{"formula": "HfVF6", "sg": "Fm-3m", "xc": "r²SCAN+U", "volume [Å³/atom]": 17, "measured": "volume 16.25 Å³/atom (diffraction)"}
{"formula": "VTe3", "sg": "Cmcm", "xc": "r²SCAN+rVV10", "average volume of vanadium atoms by Bader partitioning [Å^3]": 11.1, "average volume of tellurium atoms by Bader partitioning [Å^3]": 29.9}